First-principles data

Formula & Space group & System & Method & Remark & net magnetic moment μ [Bohr magnetons per atom] & lab value \\
\hline
rhombohedral InSbNi$_{2}$O$_{6}$ & R3, #146 & -1% biaxial strain in the (0001) plane & r2SCAN & - & 0.0 & - \\
hexagonal VHI & P6$_{3}$/mmc, #194 & - & r2SCAN & - & 1.0 & - \\
tetragonal HfNi$_{12}$Ga$_{3}$ & P4/mmm, #123 & -1% biaxial strain in the (001) plane & PBE & - & 0.0 & - \\
alpha-NaMnO2 & C2/m & - & PBEsol & not the ground state & 1.0 & - \\
FePtNi6 & P4/mmm & +3% uniaxial strain along [100] & PBE & - & 0.8 & - \\
trigonal MnNbP$_{2}$ & P$\bar{3}$m1, #164 & at 1.5 GPa & rSCAN & - & 0.6 & - \\
cubic La$_{2}$CoTiO$_{6}$ & Fm$\bar{3}$m, #225 & - & HSE06 & not the ground state & 0.3 & - \\
Ni & Im-3m & - & r2SCAN & - & 0.6 & Ni (bcc, Im-3m): saturation moment per atom = 0.52 μB (film under 3.5 nm thick on GaAs(001)) \\
orthorhombic SrRuO$_{3}$ & Imma, #74 & +3% biaxial strain in the (001) plane, other dimensions held & PBEsol & - & 0.4 & unstrained SrRuO3 (orthorhombic distorted perovskite (GdFeO3 type), Pnma): saturation moment per atom = 0.28 μB (high-field magnetization) \\
trigonal Co$_{2}$Ag$_{2}$AlAs & P3m1, #156 & +4.5% uniaxial strain along [0001] & PBEsol & doubtful & 0.0 & - \\
tetragonal Fe$_{2}$Co$_{3}$Ag$_{3}$ & P4mm, #99 & - & PBEsol & - & 1.3 & - \\
Ba2Ni3AgO6 & Fmmm & - & PBE+U & - & 0.2 & - \\
HfTiV2O8 & P2 & +0.8% biaxial strain in the (001) plane & PBE & - & 0.2 & - \\
trigonal Co$_{5}$Ag$_{2}$Cu & P3m1, #156 & -1.5% biaxial strain in the (0001) plane & PBEsol & - & 1.0 & - \\
cubic TiCrCo$_{4}$ & F$\bar{4}$3m, #216 & - & PBEsol & - & 1.2 & - \\
Ga$_2$Pd$_2$Sm & I4/mmm, no. 139 & ε$_{biax}$ = +2% in the (110) plane & LDA (VWN) & - & 1.2 & - \\
RuV3O8 & Cmmm & - & PBEsol & - & 0.0 & - \\
trigonal CdMnTe$_{2}$ & P$\bar{3}$m1, #164 & - & PBEsol & not the ground state & 1.2 & - \\
Co3Fe5 & Cmm2 & at 12 GPa & PBEsol & - & 2.0 & - \\
monoclinic La$_{4}$PdCoO$_{8}$ & C2/m, #12 & - & r2SCAN & - & 0.2 & - \\
half-Heusler MnPtSn & F$\bar{4}$3m, #216 & - & LDA & - & 1.2 & saturation moment per atom = 1.17 μB (ground state) \\
cubic Ru$_{2}$AlO$_{4}$ & Fd$\bar{3}$m, #227 & on the lattice of Fe2AlO4 & AM05 & - & 0.1 & - \\
perovskite RbMnF$_{3}$ & - & -3% biaxial strain in the (001) plane & PBEsol & - & 0.0 & - \\
ilmenite NiTiO3 & R-3 & - & PBE & - & 0.4 & saturation moment per atom = 0.446 μB (in a saturating field, 1.5 K, pulsed-field magnetisation) \\
rhombohedral CrMn$_{22}$B$_{3}$C$_{3}$ & R3m, #160 & - & PBE & - & 0.5 & - \\
PtCrO3 & R-3 & - & PBE+U & - & 0.0 & - \\
tetragonal LaMnFeGe$_{2}$ & I$\bar{4}$m2, #119 & - & PBE & doubtful & 0.5 & - \\
W2MoCo & Fm-3m & - & PBEsol & - & 0.4 & - \\
SbTiO3 & R3m & - & LAK & - & 0.2 & - \\
hexagonal CoCu & P$\bar{6}$m2, #187 & - & LDA & - & 0.7 & - \\
orthorhombic CrMnO$_{4}$ & Cmmm, #65 & +2.4% uniaxial strain along [001] & PBE & - & 0.2 & unstrained Mn0.5Cr0.5O2 (alloy, orthorhombically distorted rutile, CaCl2 type, Pnnm): saturation moment per atom = 0.107 μB \\
monoclinic BaMn$_{2}$Sb$_{2}$O$_{7}$ & C2, #5 & - & PBE+U & - & 0.7 & - \\